Simulation summary

In the lab, BiF3 (Pnma) shows a = 6.56, b = 7.017, c = 4.845 Å (powder XRD, on the paper's own axes). hybrid DFT (HSE06) predicts that orthorhombic bismuth(III) fluoride has a unit cell dimension a of 6.525 Å, a cell parameter along the b axis of 7.015 Å and a c-axis lattice parameter of 5.108 Å.

SOGGA gives an Al dopant on a Zn site in Zn₄SnGeO₈ (I4̄m2, no. 119) (1 out of 8) a theoretical max. energy gap near E_F of 0.698 eV and a theoretical highest occupied to lowest unoccupied eigenvalue gap of 0.000 eV.

DFT (r2SCAN) gives Bi substituting for Sb (4-fold site) in Sr2PdCu4Sb3 (C222) (1 in 9) a unit cell dimension a of 6.250 Å, a cell parameter along the b axis of 6.276 Å, a c-axis lattice parameter of 10.79 Å, a mean dopant-site bond length (CN = 4) of 2.678 Å and a relative variation of the volume per atom of 0.755 %.

HSEsol gives the YScGa(100) surface (P4/nmm, no. 129) (8.5 Å thick film) (remark: doubtful: it includes the strain energy of another functional's geometry) a surface formation energy of 1.3 J/m^2.